B2 cobalt aluminide (Pm-3m, No. 221), ε_biax = +3% in the (111) plane, all other strains zero by EAM (force field) (remark: without LO-TO splitting) → top optical phonon 277 cm-1
Pt3Ag2Cu (P-3m1), +1% uniaxial strain along [11-20] by GGA-PBEsol (remark: without LO-TO splitting) → top optical phonon 242 cm-1
NiGeN2 (P63/mmc, No. 194) by PET-OMat-S (machine-learned potential) (remark: without LO-TO splitting) → top optical phonon 689 cm-1
Hf2Co (I4/mcm, No. 140) by BEEF-vdW (remark: without LO-TO splitting) → top optical phonon 218 cm-1
InAl2P2As (I-4m2, No. 119) by LDA (remark: without LO-TO splitting) → top optical phonon 428 cm-1
Zn4SeS3Cl4 (P1, No. 1) by GGA-PBEsol (remark: without LO-TO splitting) → top optical phonon 468 cm-1
ordered Mg0.5Zn0.25Cd0.25Te (I-4, No. 82) by MACE-MPA-0 (machine-learned potential) (remark: without LO-TO splitting) → top optical phonon 238 cm-1
PbN3Cl (P21/m, No. 11), under uniaxial strain of +2.4% in the [001] direction, other dimensions fixed by GGA-PBEsol (remark: without LO-TO splitting) → top optical phonon 2079 cm-1
wurtzite SiGe (P63mc), +1.2% shear strain between [11-20] and [0001] by GGA-PBEsol (remark: without LO-TO splitting) → top optical phonon 404 cm-1; vs experiment: Si0.5Ge0.5 (diamond-type random alloy, Fd-3m): highest zone-centre phonon 490 cm⁻¹ (film, 300 K, Raman scattering)
MgAg2SnTe4 (I-4, No. 82), uniaxial strain ε = -1.2% along [100] by r²SCAN (remark: without LO-TO splitting) → top optical phonon 248 cm-1
Hf2WNi (P4/mmm) by HSE (remark: without LO-TO splitting) → top optical phonon 171 cm-1
Hf2RuPd (Fm-3m, No. 225) by PET-OMAD-S (machine-learned potential) (remark: without LO-TO splitting) → top optical phonon 147 cm-1
GaAlS2Se (Cm, No. 8), +0.5% equibiaxial strain in (100) by GGA-PBEsol (remark: without LO-TO splitting) → top optical phonon 485 cm-1
CaAu2Si2 (I4/mmm, No. 139), fixed CaAu2Ge2 cell by PET-OMat-S (machine-learned potential) (remark: without LO-TO splitting) → top optical phonon 342 cm-1
hydrogen (Pa-3, No. 205), under 4 GPa by PBEsol+D3 (remark: without LO-TO splitting) → top optical phonon 4059 cm-1; vs experiment: H2 (P63/mmc) at ambient pressure: highest zone-centre phonon 4150 cm⁻¹ (coherent Raman spectroscopy of the Q1(0) vibron)
IrPt (Pmma) by GGA-PBEsol (remark: without LO-TO splitting) → top optical phonon 192 cm-1